Crystal; Symmetry; System; Method; Volume [Å³/atom]; observed
MgHfN₂; No. 156; -; hybrid DFT (HSE06); 12; -
Cu₅Co₇; No. 156; -; DFT (r2SCAN); 11; -
enargite Cu₃AsS₄; -; -; DFT-PBEsol; 18; volume 18.37 Å³/atom (diffraction)
AlWTiHf₂N₅; No. 44; -1% uniaxial strain along [010]; DFT-PBEsol; 10; -
rhombohedral perovskite LaCuO₃; -; -; SevenNet-0 (machine-learned potential); 12; volume 11.54 Å³/atom (diffraction)
BaGe₇P₁₀; No. 1; -; PET-MAD-S 1.6+D3(BJ) (machine-learned potential); 22; -
FeCo₂Ni; No. 119; -0.8% biaxial strain in the (001) plane; MEAM (force field); 11; -
InAl₃P₃As; No. 156; -; r2SCAN+D3(BJ); 22; -
HfS2; P42/nmc; -; r2SCAN+rVV10; 20; -
In2Zr2Se3S3; Pm; -; MACE-MPA-0 (machine-learned potential); 24; -
Zn₅HgSSe₅; No. 146; -; DFT (r2SCAN); 23; -
C9H5N; P-1; +0.75% biaxial strain in the (001) plane; r2SCAN+D3(BJ); 11; unstrained C9H5N (P-1): volume 11.57 Å³/atom (173 K, diffraction)